- rutile TiO2 (1 0 0), film thickness 7.0 Å: optB86b-vdW calculated E_gap 2.03 eV; vs measured: bulk TiO2 (rutile, P42/mnm): band gap 3.0 eV
- MnBi2Te4 in R-3m, rhombohedral, freestanding sheet, 2L: LDA conduction band minimum below the vacuum level 4.25 eV
- ZrTi3O8 in Cmmm, neutral Ti vacancy (site 2 of 2), 24-atom cell: r2SCAN (remark: doubtful) maximum site-projected spin moment 1.151 μ_B
- CdZn2Te3 in Cm, monoclinic, neutral V_Cd center (site 2 of 2), 36-atom supercell, elemental reference states: MACE-MPA-0 (machine-learned potential) formation enthalpy 1.71 eV
- Ba3Sc2O6 (1 0 1) in I4/mmm, tetragonal, film thickness 4.0 Å: r2SCAN+rVV10 surface formation energy 0.90 J/m2
- rock-salt InAs (0 0 1) in Fm-3m, cubic, film thickness 8.6 Å: PBE surface formation energy 0.33 J/m2; vs measured: InAs (F-43m): surface energy 0.43 J/m² (single crystal, (110) face, indentation)
- AlBN2 in P3m1, (11-20) surface, 5.7 Å film: PBEsol ionisation energy 5.13 eV
- cubic GaN: r2SCAN mean atomic volume 11.4 Å³ per atom; vs measured: GaN (P63mc): volume 11.52 Å³/atom (diffraction)